1. Sc2TaNbN4 (space group P3m1), at 7.5 GPa: PET-MAD-S 1.6 (machine-learned potential) volume 10.5 Å^3/atom
2. Ga₄P₂AsSb (space group I4̄): PET-MAD-S 1.6+D3(BJ) (machine-learned potential) volume 22.4 Å^3/atom
3. alpha-silver aluminium oxide: DFT-PBEsol volume 11.0 Å^3/atom [measured: AgAlO2 (P63/mmc): volume 11.09 Å³/atom (diffraction)]
4. Ruddlesden-Popper distrontium titanate, at a pressure of 2 GPa: WC volume 13.3 Å^3/atom [measured: Sr2TiO4 (I4/mmm) at ambient pressure: volume 13.58 Å³/atom (diffraction)]
5. LiMnPO₄ (lithium manganese(II) phosphate) (space group Pnma), -3% [001] uniaxial strain: DFT-PBEsol (remark: not the ground state) volume 10.5 Å^3/atom [measured: unstrained LiMnPO4 (Pnma): volume 10.81 Å³/atom (diffraction)]
6. cubic perovskite strontium titanium trioxide, at a pressure of 8 GPa: DFT-PBE volume 11.7 Å^3/atom [measured: SrTiO3 (Pm-3m) at ambient pressure: volume 11.91 Å³/atom (diffraction)]
7. ZrNi₃GeSi₃ (space group Pm): MACE-MPA-0 (machine-learned potential) volume 14.3 Å^3/atom
8. ZrSiO4 (space group Ima2), at 3 GPa: rigid-ion Morse (force field) volume 19.4 Å^3/atom [measured: ZrSiO4 (I41/amd) at ambient pressure: volume 10.86 Å³/atom (diffraction)]
9. Co₂NiSi₆ (space group I4/mmm), -1.2% equibiaxial strain in (001): DFT-PBE volume 12.8 Å^3/atom
10. BaSr₂Zr₃O₉ (space group P4/mmm): SevenNet-l3i5 (machine-learned potential) volume 15.0 Å^3/atom
11. CoPt (space group Pm-3m): DFT (LDA) volume 12.8 Å^3/atom [measured: CoPt (P4/mmm): volume 13.34 Å³/atom (diffraction)]
12. CaCN₂ (calcium carbodiimide) (space group R3̄m), -1% equibiaxial strain in (0001): SevenNet-0 (machine-learned potential) volume 14.6 Å^3/atom [measured: unstrained CaCN2 (R-3m): volume 14.54 Å³/atom (diffraction)]
13. GaAlAs₂ (space group Cm), -0.75% [100] uniaxial strain: DFT-PBEsol volume 22.9 Å^3/atom
14. Ta₃CN₂ (space group C2/m), +0.5% [100] uniaxial strain: DFT-PBEsol volume 10.7 Å^3/atom
15. GaAl2P3 (space group Imm2): DFT-PBE volume 20.9 Å^3/atom
16. Au₄CuAgSn₆ (space group P3m1): PET-MAD-S 1.6 (machine-learned potential) volume 22.3 Å^3/atom